Calculated properties

formula & space group & experiment & method & result \\
\hline
gallium phosphate & R$\bar{3}$, rhombohedral & GaPO4 (P3121): band gap = 7.1 eV & hybrid DFT (HSE06) & calculated direct band gap 6.77 eV; calculated band gap with SOC 6.77 eV \\
Cs$_2$BiGaBr$_6$ & I4/m, tetragonal & - & hybrid DFT (HSE06) & calculated direct band gap 1.04 eV; calculated band gap with SOC 0.00 eV \\
SrCaMgCl$_6$ & P$\bar{3}$1c, trigonal & - & hybrid DFT (HSE06) & calculated direct band gap 6.87 eV; calculated band gap with SOC 6.86 eV \\
ZrVO$_4$F & C2/m, monoclinic & - & hybrid DFT (HSE06) & calculated direct band gap 4.36 eV; calculated band gap with SOC 4.18 eV \\
TlCeBr$_6$ & R$\bar{3}$, rhombohedral & - & hybrid DFT (HSE06) & calculated direct band gap 0.69 eV \\
UPuO4 & R-3m & - & hybrid DFT (HSE06) & calculated direct band gap 1.17 eV \\
RbZnBe$_3$F$_9$ & P$\bar{6}$c2, hexagonal & - & hybrid DFT (HSE06) & calculated direct band gap 8.82 eV; calculated band gap with SOC 8.81 eV \\
Sr8AgBi5 & I-4 & - & hybrid DFT (HSE06) & calculated direct band gap 1.30 eV; calculated band gap with SOC 0.78 eV; calculated direct gap E$_g$,dir with spin-orbit coupling included 0.92 eV \\